Calculated properties

orthorhombic Hf₂CaSnO₆ in Amm2, orthorhombic
functional: SevenNet-0+D3(BJ) (machine-learned potential)
remark: without LO-TO splitting
ω_max(Γ): 762 cm^-1

monoclinic Al₂GaScN₄ in Pm, monoclinic
functional: DFT-PBE
remark: doubtful: it includes the strain energy of another functional's geometry
formation energy: -1.17 eV/atom

tetragonal GaSc₂N₃ in P4/mmm, tetragonal, in the Sc₂AlN₃ lattice
functional: DFT (LDA)
remark: doubtful: the gap is so narrow that the bands may be crossed or inverted
calculated energy gap: 0.02 eV

löllingite (FeAs₂)
functional: DFT-PBE
volume: 15.3 Å^3/atom
measured: volume = 15.24 Å³/atom (diffraction)

trigonal NiPdGe in P3m1, trigonal, ε_biax = -1.6% in the (0001) plane
functional: DFT-PBE
a: 4.002 Å
cell parameter along the c axis: 6.197 Å
ρ: 9.183 g/cm³
mean NN distance: 2.411 Å
min. Pd–1NN distance: 2.445 Å
maximum first-shell Pd–neighbour separation r_max: 3.325 Å
measured: unstrained NiPdGe (PbFCl type, P4/nmm): density = 9.74 g/cm³ (X-ray density, X-ray diffraction)

monoclinic NiHgF₄ in P2₁/c, monoclinic
functional: PBE+U
volume: 14.4 Å^3/atom

B13C2 in R-3m, +1.5% biaxial strain in the (10-10) plane, other dimensions held
functional: DFT-PBE
DOS near E_F (about ±0.4 eV): 0.212 states/eV per atom
strain energy E_s: 5.184 meV/atom
direction-averaged in-plane stress σ_ip (positive for tension): 7.972 GPa

tetragonal B₃P₂As in I4̄m2, tetragonal, uniaxial strain ε = +1% along [100]
functional: DFT-PBEsol
lowest optical phonon frequency at Γ (imaginary shown as negative): 208.7 cm^-1

tetragonal Zn₃SnS₄ in P4/mmm, tetragonal
functional: DFT-PBE
formation energy: -0.40 eV/atom

monoclinic Ni₃PdGeSi₃ in Pm, monoclinic, ε_biax = -0.75% in the (100) plane
functional: DFT-PBEsol
a: 5.338 Å
b: 3.346 Å
cell parameter along the c axis: 5.715 Å
ρ: 7.149 g/cm³
mean NN distance: 2.313 Å
min. Ge–1NN distance: 2.291 Å

fluorite CaF₂
functional: r²SCAN+rVV10
remark: without LO-TO splitting
ω_max(Γ): 334 cm^-1
measured: highest zone-centre phonon = 323 cm⁻¹ (fluorite, single crystal, 300 K, Raman spectroscopy)

orthorhombic CuMg₂ in Fddd, orthorhombic, uniaxial strain ε = -2% along [010]
functional: PET-OMat-S (machine-learned potential)
strain energy E_s: 1.842 meV/atom
σ (uniaxial, tension positive): -1.655 GPa

GeSe, sheet, -1.5% biaxial strain in its plane
functional: DFT-PBEsol
lowest optical phonon frequency at Γ (imaginary shown as negative): 70.61 cm^-1

rhombohedral ZnAlInO₄ in R3m, rhombohedral
functional: SevenNet-l3i5 (machine-learned potential)
remark: without LO-TO splitting
ω_max(Γ): 645 cm^-1

tetragonal Fe₂PbF₈ in I422, tetragonal
functional: PBE+U
volume: 15.1 Å^3/atom

tetragonal NiSr₂TeO₆ in I4/m, tetragonal
functional: PBE0
remark: not the ground state
largest single-site spin moment (m_max): 1.734 μB